Computed values

Crystal, Symmetry, Case, Functional, Remark, Result, experimental value
Ba₂LaNbO₆, I4/m, "+1.6% [100] uniaxial strain, lateral dimensions fixed", PET-OMAD-S (machine-learned potential), -, elastic strain energy 1.694 meV per atom; uniaxial stress σ (positive in tension) 2.128 GPa, -
CsRbLi2Hg2S4, Cmm2, -, HSE06, doubtful: it includes the strain energy of another functional's geometry, formation energy from the elements -1.0 eV per atom, -
VPt2Al, Fm-3m, -, r2SCAN, -, density 13.11 g cm⁻³; average nearest-neighbor distance 2.680 angstrom; unit cell dimension a 6.190 angstrom; average Pt-site bond length (8 nearest neighbors) 2.680 angstrom, -
RbKNaP, P6₃mc, -, PBEsol, -, average volume per atom 31 Å³ per atom, -
Y₂Ni₂Ga, Immm, under biaxial strain of +0.75% in the (001) plane, r2SCAN, -, DOS within ~0.2 eV of E_F 0.621 states/eV per atom; elastic strain energy 0.970 meV per atom; ⟨σ_∥⟩ (tension positive) 1.107 GPa, -
Sn₂Si₃C₄Ge, P3m1, -, OFR2, -, DOS within ~0.2 eV of E_F 0.098 states/eV per atom, -
Rb₂NaRhI₄Br₂, C2/m, -, r2SCAN, -, shortest bond length from Rb to its first coordination sphere 3.449 angstrom; largest Rb–ligand distance in the first coordination shell 3.966 angstrom, -
C₂H₃AgClN, P2₁/m, at a pressure of 3 GPa, PET-OMat-S+D3(BJ) (machine-learned potential), -, lowest ω_opt(Γ) (< 0 if imaginary) 45.39 cm⁻¹, -
AlTe, R-3m, under biaxial strain of +0.75% in the (0001) plane, rev-vdW-DF2, -, elastic strain energy 0.884 meV per atom; ⟨σ_∥⟩ (tension positive) 0.576 GPa, -
Sr7CaP4, R3m, -, PET-MAD-S 1.6 (machine-learned potential), without LO-TO splitting, highest phonon wavenumber at q = 0 (without LO–TO splitting) 268 cm⁻¹, -
ordered K₁.₅Li₀.₅O, Ibam, -, r2SCAN+D3(BJ), -, average volume per atom 19 Å³ per atom, -
LiIn₂AsTe₂, I-4m2, -, PET-OMAD-S (machine-learned potential), -, elastic modulus C44 17.78 GPa; Poisson's ratio from the Hill-averaged bulk and shear moduli 0.302; longitudinal acoustic velocity (polycrystalline average) 3.267 km/s; polycrystalline shear wave velocity 1.740 km/s; Debye temperature from elastic constants 184.7 K, -
Sn₄Si₃C, P3m1, -, r2SCAN, -, average volume per atom 24 Å³ per atom, -
Sr2NH, R3m, -, LDA, -, calculated E_g 1.8 eV, -
Ta₂Cu, I4/mmm, -, HSE06, -, DOS within ~0.2 eV of E_F 0.662 states/eV per atom; average electron speed at the Fermi level 5.444 10⁵ m/s, -
Zr₂SnN, R-3m, -, PET-MAD-S 1.6 (machine-learned potential), -, VRH shear modulus G 52.95 GPa; E_VRH 139.5 GPa; elastic modulus C11 187.0 GPa; elastic modulus C12 89.27 GPa; elastic modulus C13 92.84 GPa; elastic modulus C33 227.6 GPa, -
LaPt₂Al₃, P6/mmm, -, r2SCAN+SOC, -, formation energy from the elements -1.0 eV per atom, -
Li₂O, Fm-3m, under biaxial strain of +0.8% in the (110) plane, r2SCAN+D3(BJ)-ATM, -, elastic strain energy 0.664 meV per atom; ⟨σ_∥⟩ (tension positive) 1.673 GPa, -
Ca4As2ClBr, P2/m, -, r2SCAN+rVV10+SOC, -, formation energy from the elements -1.9 eV per atom, -
Sn₂Si₂CGe₃, Amm2, [001] axis strained uniaxially by -1.5%, PBEsol, -, calculated E_g 0.0 eV, -
TiAuGa, F-43m, -, r2SCAN-L, -, CBM effective mass 0.79 m_e, -
V6IrNi, Pm-3, -, OFR2, -, average volume per atom 13 Å³ per atom, -
AlGe₂Sb, I-42d, under biaxial strain of +1.6% in the (001) plane, PBEsol, -, average volume per atom 27 Å³ per atom, -
ScHfTi2P2, I4mm, -, r2SCAN, -, basal-plane ρ_e-ph at 300 K 20.74 uOhm cm; c-axis electron-phonon resistivity at 300 K 56.03 uOhm cm; electron-phonon mass enhancement parameter λ 0.324; mean free path of electrons at 300 K 5.599 nm, -
Sc₄PdNi₂Cu, R-3m, -, MACE-MPA-0 (machine-learned potential), -, VRH shear modulus G 41.18 GPa; E_VRH 108.4 GPa; elastic modulus C11 151.4 GPa; elastic modulus C12 70.07 GPa; elastic modulus C13 72.23 GPa; elastic modulus C33 150.3 GPa, -
Mg₂SiGeAs₄, I-4, -, r2SCAN, -, average volume per atom 24 Å³ per atom, -
Ti4IrCu, P4/mmm, -, PBEsol+SOC, -, DOS within ~0.2 eV of E_F 0.556 states/eV per atom, -
SrLaKSSe₂, Cmcm, -, r2SCAN, doubtful, harmonic average of the effective mass of holes over crystal directions 1.920 m_e, -
SrCu₂GeP, I4mm, keeping the SrPd₂GeP lattice, LDA, -, DOS within ~0.2 eV of E_F 0.277 states/eV per atom, -
Cd2Sc3InO8, R-3m, "-3.6% biaxial strain in the (0001) plane, other dimensions held", PBEsol, -, static relative permittivity 13, -
Ca₅B₃O₉F, Cm, at a pressure of 8 GPa, r2SCAN, -, "lowest ω_opt(Γ) (< 0 if imaginary) -31.56 cm⁻¹; orientationally averaged electronic relative permittivity ε_r,∞ 2.853; long-wavelength index of refraction (isotropic average) 1.689", -
Ba₂In₂O₅, P4/mmm, keeping the Ba₂Sc₂O₅ lattice, PBEsol, -, calculated E_g 0.3 eV, "Ba2In2O5 (Ima2): optical gap = 2.94 eV (at an unstated temperature, by diffuse reflectance spectroscopy, on a polycrystal)"